DFT results

Calculations on Sr₂TiMnO₆ (Fm3̄m) with DFT (LDA) (remark: not the ground state) yield a cell length a of 7.591 angstrom.
With PBE0@PBE, we obtain for ordered Hg₀.₅Zn₀.₅F₂(100) surface (Cmmm) (14.0 Å film) a calculated E_gap of 4.31 eV.
With HSE03, we obtain for the (100) surface of HfO2 (P42/nmc) (7.1 Å film) a calculated E_gap of 5.07 eV. Experiment gives bulk HfO2 (P21/c) a band gap of 5.9 eV.
With DFT (LDA), we obtain for a Ge-on-Si substitution in B31 NiSi (25% Ge) an electronic DOS in a window of about ±0.4 eV centered on the Fermi energy of 0.285 states/eV per atom.
Calculations on ZnWO₄(001) surface (P2/c) (7.5 Å film) with DFT-PBE yield an E_vac − E_CBM of 4.74 eV.
Calculations on ε-Ti₂N (P4₂/mnm) with WC yield an electronic DOS in a window of about ±0.2 eV centered on the Fermi energy of 0.500 states/eV per atom.
With DFT (LDA), we obtain for MgPbSeTe (R3m) a hole conductivity effective mass (directional harmonic mean) of 0.253 m_e, a G_Hill of 29.21 GPa, a modulus of elasticity (Hill average) of 74.67 GPa, a stiffness matrix element C11 of 91.59 GPa and a stiffness matrix element C12 of 34.24 GPa.
Calculations on RbTlSnF₆(112̄0) surface (P3m1) (12.4 Å film) with DFT-PBE yield an E_vac − E_CBM of 2.93 eV.
Calculations on 3R-CuInO₂(101̄0) surface (4.8 Å film) with PET-OMAD-S+D3(BJ) (machine-learned potential) yield a surface energy per unit area of 1.77 J/m^2.
Calculations on SnSi₅C₆ (Pm) with DFT-HSE06 yield a calculated E_gap of 1.69 eV.
With DFT-PBE, we obtain for NiZnAs₂Te₂ (Pmn2₁) (remark: doubtful: it includes the strain energy of another functional's geometry) an enthalpy of formation of -0.08 eV per atom.
Calculations on ScTiN2 (P4/mmm) with SevenNet-0 (machine-learned potential) yield an E_mix (ref. TiN and ScN, both Fm3̄m) of 24.86 meV atom⁻¹.
With optB86b-vdW, we obtain for a thin (110)-oriented layer of MnCoAl₂ (about 8 Å thick) an electronic DOS in a window of about ±0.2 eV centered on the Fermi energy of 0.833 states/eV per atom, a spin polarization P close to the Fermi level of -7.69 % and a largest on-site spin moment of 2.765 Bohr magnetons.
With DFT-PBEsol, we obtain for CoNiSi₂(010) surface (Pmc2₁) (11.5 Å film) an average distance from each atom to its closest neighbor of 2.235 angstrom, a film thickness t from the outermost nuclear positions of 10.56 angstrom and a smallest interatomic separation of 2.189 angstrom.
Calculations on a neutral Mo-site vacancy in a sheet of MoS₂ (36-atom cell) with HSE06@PBE (remark: doubtful) yield a calculated largest gap near EF of 0.893 eV.
Calculations on the (100) surface of Hf2Pd (I4/mmm) (9.8 Å film) with CHGNet 0.3.0 (machine-learned potential) yield a surface energy per unit area of 1.51 J/m^2.
With DFT-r2SCAN, we obtain for BaSrHf2O6 (P4/mmm) a highest phonon frequency at q = 0 for the cell used in the calculation of 815.0 cm-1.
Calculations on a 2D slab of ordered InSe₀.₅S₀.₅ (C2/m) (1 layer) with PBE+D3(BJ) yield an ionization energy of 5.61 eV.
Calculations on Pd(111) surface (6.7 Å film) with DFT-PBE (remark: doubtful: it includes the strain energy of another functional's geometry) yield a surface energy per unit area of 1.33 J/m^2. When Pd (fcc, Fm-3m) is measured, the mean surface energy is 2.1 J/m².
With DFT-PBEsol, we obtain for Sc₃Al(0001) surface (P6₃/mmc) (5.0 Å film) an electronic DOS in a window of about ±0.2 eV centered on the Fermi energy of 1.737 states/eV per atom.
Calculations on a Sn-on-Hf substitution (next to 4 C and 2 N) in Hf₄C₃N (Pm3̄m) (1 in 16) with DFT-PBEsol yield a cell length a of 4.586 angstrom, an average bond length at the dopant site (6 nearest neighbors) of 2.324 angstrom and a relative change in volume per atom of 0.583 %.
Calculations on Zn3S2Se (Imm2) with DFT-PBEsol (remark: doubtful: it includes the strain energy of another functional's geometry) yield an enthalpy of formation of -0.67 eV per atom.
With PET-OMat-S (machine-learned potential), we obtain for the (11-20) surface of Cs4PBr (R-3m) (6.2 Å film) a surface energy per unit area of 0.07 J/m^2.
Calculations on a Te-on-Se substitution (site 1 of 3) in ordered W₀.₅Mo₀.₅S₀.₅Se₁.₅ (P3m1) (1 in 12) with DFT (LDA) yield a calculated largest gap near EF of 0.640 eV and a calculated energy of the lowest unoccupied state relative to the highest occupied state of 0.640 eV.
With DFT-PBEsol, we obtain for the (10-10) surface of RhPt (R-3m) (4.7 Å film) an average distance from each atom to its closest neighbor of 2.568 angstrom, a film thickness t from the outermost nuclear positions of 4.154 angstrom and a smallest interatomic separation of 2.529 angstrom.
With revPBE, we obtain for NaLiTaNbO6 (R3) (remark: doubtful: it includes the strain energy of another functional's geometry) an E_mix (ref. NaLiNb₂O₆ and NaLiTa₂O₆, both R3) of 1.194 meV atom⁻¹.
With DFT-HSE06, we obtain for a 2D slab of Bi₄Sb₂Te₉ (C2/m) (2 layers) an ionization energy of 5.23 eV.
With DFT-PBEsol, we obtain for the (100) surface of MgSiO3 (C2/m) (6.2 Å film) a calculated minimum vertical band gap of 5.028 eV. When bulk MgSiO3 (enstatite, Pbca) is measured, the band gap is 8.8 eV (300 K, normal-incidence specular reflectance).
With SevenNet-0 (machine-learned potential), we obtain for CsHSO₄ (P2₁/c) an enthalpy of formation of -1.62 eV per atom. Experimentally, CsHSO4 (P21/c) has a formation enthalpy of -274 kcal/mol (298 K).
Calculations on a neutral C interstitial defect in LiTiO₂ (I4₁/amd) (32-atom cell) with DFT-r2SCAN yield an electronic DOS in a window of about ±0.4 eV centered on the Fermi energy of 0.281 states/eV per atom.
Calculations on the (11-20) surface of PtAg (P-6m2) (4.2 Å film) with DFT-PBE yield an average distance from each atom to its closest neighbor of 2.704 angstrom, a film thickness t from the outermost nuclear positions of 2.901 angstrom and a smallest interatomic separation of 2.530 angstrom.
With DFT-PBEsol, we obtain for D022 NbAl₃(100) surface (I4/mmm) (7.7 Å film) a surface energy per unit area of 2.21 J/m^2.